{"compound": "Fe", "space_group": "I4/mmm", "system": "-0.8% uniaxial strain along [100]", "method": "SevenNet-0 (machine-learned potential)", "remark": "doubtful", "energy relative to the unstrained cell [meV/atom]": 0.153, "uniaxial stress, positive in tension [GPa]": -0.628}
{"compound": "LiZnPS₄", "space_group": "I4̄", "system": "-1.5% biaxial strain in the (001) plane", "method": "DFT-PBEsol", "energy relative to the unstrained cell [meV/atom]": 0.981, "mean in-plane stress, positive in tension [GPa]": -0.451}
{"compound": "Mn₆Ni₆C", "space_group": "Fd3̄m", "method": "DFT-PBE", "largest spin moment on one atom [μB]": 3.090}
{"compound": "Nb₅As₄", "space_group": "I4/m", "method": "AM05", "volume [Å³ per atom]": 18.3}
{"compound": "Ba2TiMoO6", "space_group": "Fm-3m", "method": "PET-OMat-S (machine-learned potential)", "shear modulus (Hill average) [GPa]": 89.20, "Young's modulus (Hill average) [GPa]": 223.8, "Poisson's ratio (Hill average)": 0.254, "longitudinal speed of sound in a polycrystal [km/s]": 6.571, "transverse speed of sound in a polycrystal [km/s]": 3.772, "elastic Debye temperature [K]": 522.2}
{"compound": "VHfCN", "space_group": "P4/mmm", "system": "+1% biaxial strain in the (001) plane", "method": "DFT-PBE", "volume [Å³ per atom]": 10.9}
{"compound": "Ga₃PAs₂", "space_group": "Cc", "method": "DFT (r2SCAN)", "formation energy [eV per atom]": -0.48}
{"compound": "NbMo₃S₈", "space_group": "Imm2", "system": "-1.6% uniaxial strain along [100]", "method": "DFT (LDA)", "volume [Å³ per atom]": 16.9}
{"compound": "HfSi₅N₈", "space_group": "Pm", "method": "DFT (r2SCAN)", "volume [Å³ per atom]": 11.4}
{"compound": "TiNiSi", "space_group": "F4̄3m", "method": "DFT-PBE", "remark": "without LO-TO splitting", "highest zone-center phonon frequency [cm⁻¹]": 330}
{"compound": "corundum-type Ti₂O₃", "space_group": "R3̄c", "system": "+1% biaxial strain in the (0001) plane", "method": "GFN1-xTB (tight binding)", "density of states within about 0.2 eV of the Fermi level [states/eV per atom]": 1.811, "energy relative to the unstrained cell [meV/atom]": 1.685, "mean in-plane stress, positive in tension [GPa]": 2.674}
{"compound": "CaCu5-type YCu₅", "method": "optB88-vdW", "volume [Å³ per atom]": 14.6, "measured": "volume = 14.81 Å³/atom (diffraction)"}
{"compound": "K₂Na₃Ag₃Se₄", "space_group": "Cm", "system": "+2% biaxial strain in the (001) plane", "method": "DFT-PBE", "remark": "doubtful", "hole mass (harmonic mean over directions) [m_e]": 0.844}
{"compound": "GaInN2", "space_group": "P3m1", "method": "GW (G0W0@LDA)", "computed band gap [eV]": 1.00, "measured": "In0.5Ga0.5N (alloy, wurtzite, P63mc): band gap = 1.75 eV (film, 295 K, optical absorption)"}
{"compound": "MoS₂", "system": "ultrathin sheet, +1.5% uniaxial strain in its plane, at right angles to a shortest lattice vector, other dimensions held", "method": "SevenNet-l3i5 (machine-learned potential)", "remark": "without LO-TO splitting", "highest zone-center phonon frequency [cm⁻¹]": 464}
{"compound": "Hf3Co3Ge2Si", "space_group": "P-6", "method": "SevenNet-0 (machine-learned potential)", "lowest optical phonon at the zone centre (negative if imaginary) [cm⁻¹]": 77.61}